Simulation summary

Task: estimate the DFT-PBEsol result for GeMgO3 (C2/m) (remark: without LO-TO splitting).
Answer: highest Γ-point phonon frequency 825 cm^-1
When GeMgO3 (R-3) is measured, the highest zone-centre phonon is 719 cm⁻¹ (powder, 293 K, Raman spectroscopy).

Task: estimate the r2SCAN+SOC result for Ca3GaZn2 (P4/mmm).
Answer: heat of formation -0.3 eV/atom